Calculated properties

crystal  space group  experimental value  theory  V/N [Å³/atom]
ScVO4  Cmcm  ScVO4 (I41/amd): volume 11.79 Å³/atom (296 K, diffraction)  PET-MAD-S 1.6+D3(BJ) (machine-learned potential)  12.9